{"formula": "Pd", "sg": "#225", "xc": "DFT-r2SCAN", "V/N [Å^3/atom]": 14.9, "lab value": "volume 14.75 Å³/atom (diffraction)"}
{"formula": "Li2CaMgBr6", "sg": "#146", "xc": "DFT-PBEsol", "mean high-frequency relative permittivity": 3.517, "orientationally averaged refractive index in the long-wavelength limit": 1.875, "birefringence Δn (ne − no)": 0.006}
{"formula": "Al2O3", "sg": "#160", "case": "+2.4% biaxial strain in the (10-10) plane", "xc": "LDA (VWN)", "computed E_gap [eV]": 4.03, "lab value": "unstrained Al2O3 (R-3c): band gap 8.8 eV"}
{"formula": "cubic WC", "xc": "r2SCAN-L", "remark": "doubtful", "mean Fermi velocity ⟨vF⟩ [10⁵ m/s]": 7.091}
{"formula": "WRu3", "sg": "P63/mmc", "xc": "DFT-PBEsol", "formation energy per atom [eV per atom]": -0.07}
{"formula": "Eu2SeTe", "sg": "Pmmn", "xc": "DFT-PBEsol", "remark": "doubtful", "V/N [Å^3/atom]": 29.6}
{"formula": "Rb2Na2ZrS3Se", "sg": "#1", "xc": "PET-OMat-S (machine-learned potential)", "remark": "without LO-TO splitting", "highest Γ-point phonon frequency [cm⁻¹]": 368}
{"formula": "MnAu2Ga", "sg": "#225", "case": "+2.4% uniaxial strain along [110], other dimensions held", "xc": "DFT (LDA)", "computed E_gap [eV]": 0.00}